First-principles data

sodium cobalt hydride Na3CoH6 (Fm-3m, cubic) | r²SCAN | volume 9.7 Å³/atom
Ca10Mn2N7 (P-3m1) | r²SCAN | magnetic moment 0.00 μB/atom
Ta-Mo-Ni compound Ta12Mo2Ni5 (F222, orthorhombic) | r²SCAN | density 14.64 g/cm³ | cohesive energy 6.98 eV/atom | states at Fermi level 0.92 per eV per atom
La2PtCuGe6 (P4mm) | r²SCAN | formation energy -0.62 eV/atom
lithium metathiogermanate (Li2GeS3) (Cmc21, orthorhombic) | r²SCAN+rVV10 | volume 20.1 Å³/atom
lutetium silver copper selenide Lu2AgCuSe4 (P2/m, monoclinic) | r²SCAN+rVV10 | volume 22.4 Å³/atom
sodium perchlorate (NaClO4) (I-4, tetragonal) | GGA-PBE | formation energy -0.53 eV/atom [expt.: NaClO4 (Cmcm): formation enthalpy = -383.3 kJ/mol (298.15 K, evaluated thermochemical table)]
KTeO3 (Fm-3m, cubic) | HSE | calculated least direct gap 2.07 eV
K2MnSe2 (Ibam) | r²SCAN | formation energy -1.30 eV/atom
potassium iron oxide K2Fe2O5 (C2/m, monoclinic) | r²SCAN+U | magnetic moment 0.00 μB/atom
Ba-Pt-Ga compound BaPt2Ga (P63/mmc, hexagonal) | r²SCAN | density 10.43 g/cm³ | energy above competing phases 59 meV/atom | cohesive energy 4.90 eV/atom | states at Fermi level 0.39 per eV per atom
BiO2 (C2/c), gap: HSE06, wavelength: 589, thickness: 500 | r²SCAN | calculated Kane energy of the transition across the least direct gap 0.10 eV
CsCuHg2S3 (P42/mmc) | r²SCAN | formation energy -0.51 eV/atom
LiNiO2 (P21/c) | r²SCAN+rVV10 | formation energy -1.59 eV/atom [expt.: LiNiO2 (R-3m): formation enthalpy = -593.2 kJ/mol, or -1.537 eV/atom (powder, 298 K, high-temperature oxide melt drop solution calorimetry)]
strontium oxide (SrO) (P63/mmc, hexagonal) | HSE | calculated least direct gap 4.00 eV [expt.: SrO (NaCl structure, Fm-3m): smallest direct gap = 5.79 eV (2 K, at X)]
WTeBr4 (I4) | r²SCAN+rVV10 | formation energy -0.39 eV/atom
calcium manganese aluminum oxide CaMn3Al4O12 (Im-3, cubic) | r²SCAN+U | bulk modulus 219 GPa
zinc cobalt oxide ZnCo2O3 (Cc, monoclinic) | r²SCAN | largest atomic moment 2.35 μB | magnetisation 0.00 T | lead of parallel spins over the best other order -52 meV per magnetic atom
rubidium yttrium sulfide RbYS2 (R-3m, rhombohedral) | G0W0 from r²SCAN | least direct gap by G0W0 from r2SCAN 4.81 eV | excess of the least direct gap over the band gap by G0W0 from r2SCAN 0.74 eV
Mn2Sb2O7 (Fd-3m) | r²SCAN | volume 11.9 Å³/atom [expt.: Mn2Sb2O7 (P3121): volume = 11.81 Å³/atom (diffraction)]
titanium oxybromide (TiOBr) (Pmmn, orthorhombic) | r²SCAN+rVV10 | lead of parallel spins with both orders on one structure -24.5 meV per magnetic atom | change of the lead of parallel spins for each 1% more volume 1.04 meV per magnetic atom | excess volume of parallel spins over the opposed order 0.95 % | size of the moments with parallel spins over that in the opposed order 1.05 | size of the change in the lead of parallel spins for 1% more volume 1.04 meV per magnetic atom | size of the change of volume that would bring the two orders level 13.1 %
Sr2CrO4Cl (Pbcm) | r²SCAN+U fit to orders | magnon bandwidth by the fit to orders 3 meV | Curie-Weiss temperature by the fit to orders 3 K | spin-wave stiffness by the fit to orders 10 meV Å²
yttrium manganese oxide Y2Mn4O7 (C2/m, monoclinic) | r²SCAN+U | magnetic moment 0.00 μB/atom
manganese iron cobalt boride MnFe2CoB4 (Pm, monoclinic) | GGA-PBE | volume 8.0 Å³/atom